We ran rVV10 on C2H8N2 [No. 14] (at p = 3 GPa) and found that its volume per atom is 6.1 A^3/atom. Experiment gives C2H8N2 (P21/c) at ambient pressure a volume of 7.19 Å³/atom (296 K, diffraction).

When cadmium(II) sulfide [No. 160] (uniaxial strain ∥ [1-100]: +1.5%) is calculated with Stillinger-Weber (force field), the volume per atom is 25.0 A^3/atom. When unstrained CdS (F-43m) is measured, the volume is 24.81 Å³/atom (diffraction).

We ran PBEsol on Ti8C2N3 [No. 12] (biaxially strained by +1.5% in the (001) plane) and found that its volume per atom is 11.8 A^3/atom.

We ran PBEsol on Na2Ge4O9 [No. 29] and found that its volume per atom is 12.3 A^3/atom. In experiments on Na2Ge4O9 (P-3c1), the volume is 11.96 Å³/atom (295 K, diffraction).

When WPd4Ag intermetallic [No. 47] is calculated with MACE-MPA-0 (machine-learned potential), the volume per atom is 15.7 A^3/atom.

When ordered Sr0.2Ca0.8O [No. 12] is calculated with PBEsol, the volume per atom is 14.3 A^3/atom.

We ran MACE-MPA-0 (machine-learned potential) on V3Al2 intermetallic [No. 127] (at p = 10 GPa) and found that its volume per atom is 13.7 A^3/atom.

When BaLuO6I [No. 149] is calculated with PBEsol, the volume per atom is 16.3 A^3/atom.

We ran PET-OMAD-S (machine-learned potential) on Pb4SnS4Te [No. 107] (uniaxial strain ∥ [100]: +0.5%) and found that its volume per atom is 27.7 A^3/atom.

We ran r2SCAN on BaSmPt4 intermetallic [No. 216] and found that its volume per atom is 20.3 A^3/atom.

When V3Pt [Pm-3m] is calculated with SevenNet-l3i5 (machine-learned potential), the volume per atom is 14.1 A^3/atom. As measured, it has a volume of 15.04 Å³/atom (diffraction).

When indium(III) fluoride [No. 221] is calculated with PBEsol, the volume per atom is 17.8 A^3/atom. Measurements on InF3 (R-3c) find a volume of 15.19 Å³/atom (diffraction).

We ran r2SCAN on Ti2Cr intermetallic [No. 139] (biaxially strained by -1.5% in the (001) plane) and found that its volume per atom is 14.9 A^3/atom.

When SnCd6S3Se4 [No. 160] is calculated with PET-OMAD-S (machine-learned potential), the volume per atom is 21.7 A^3/atom.

We ran HSE06 on Ba2ZnF6 (barium zinc fluoride) [No. 139] and found that its volume per atom is 15.4 A^3/atom.

We ran HSE06 on Na4GaCl5 (sodium gallium chloride) [No. 12] (biaxially strained by +2% in the (001) plane) and found that its volume per atom is 24.4 A^3/atom.